Simulation summary

Calculations on Nb₄Sr₅O₁₅ (space group No. 165) with r2SCAN+D3 (remark: of the electrons alone, at long wavelengths) yield a refractive index n of 2.12 and a birefringence of 0.139. With r2SCAN0, we obtain for wurtzite ZnS (space group P63mc) (remark: of the electrons alone, at long wavelengths) a refractive index n of 2.21 and a birefringence of 0.0208. Measurements on ZnS (wurtzite, P63mc) find a size of the birefringence of 0.02. Measurements on ZnS (β, cubic, F-43m) find a refractive index of 2.368 (single crystal, at 589 nm). Calculations on KF (space group No. 225) with revPBE+D3 (remark: of the electrons alone, at long wavelengths) yield a refractive index n of 1.39 and a birefringence of 0.000. When it is measured, the refractive index is 1.35 (cubic, at 589 nm). Calculations on rock-salt CaSe (space group No. 225) with PBE0 (remark: of the electrons alone, at long wavelengths) yield a refractive index n of 2.22 and a birefringence of 0.000. In experiments on it, the refractive index is 2.274 (B1, at 589 nm). With DFT-LDA, we obtain for FePb₄Sb₆S₁₄ (space group No. 14) (remark: of the electrons alone, at long wavelengths) a refractive index n of 4.69 and a birefringence of 0.944. Calculations on LiMgVO4 (space group Cmcm) with r2SCAN meta-GGA (remark: of the electrons alone, at long wavelengths) yield a refractive index n of 1.84 and a birefringence of 0.0208. Calculations on cubic BAs (at the r2SCAN geometry) with r2SCAN with independent particles and HSE06's gap, at 589 nm yield a refractive index n of 3.06 and a birefringence of 0.000. In the lab, it shows a refractive index of 3.04 (at 908 nm, Fabry-Perot interference). Calculations on barite (BaSO₄) with r2SCAN0 (remark: of the electrons alone, at long wavelengths) yield a refractive index n of 1.61 and a birefringence of 0.0126. As measured, it has a refractive index of 1.64 (barite, at 589.3 nm) and a size of the birefringence of 0.012 (barytes, at 589 nm, gamma minus alpha). Calculations on ZnSe with revPBE+D3 (remark: of the electrons alone, at long wavelengths) yield a refractive index n of 2.65 and a birefringence of 0.000. Experiment gives it a refractive index of 2.42 (at 7000 nm). Calculations on TiLi₂GeO₅ (space group No. 129) with r2SCAN0 (remark: of the electrons alone, at long wavelengths) yield a refractive index n of 1.79 and a birefringence of 0.0490. Calculations on cubic perovskite MnRbF₃ (structure optimized with r2SCAN+U) with r2SCAN+U with independent particles and HSE06's gap, at 589 nm yield a refractive index n of 1.52 and a birefringence of 0.000. In experiments on it, the refractive index is 1.478 (at 589 nm). With r2SCAN+rVV10 with independent particles and G0W0's gap, at long wavelengths, we obtain for NaCl-type SrS (based on the r²SCAN-rVV10 crystal structure) a refractive index n of 1.98 and a birefringence of 0.000. In experiments on SrS (Fm-3m), the refractive index is 2.11 (at 590 nm).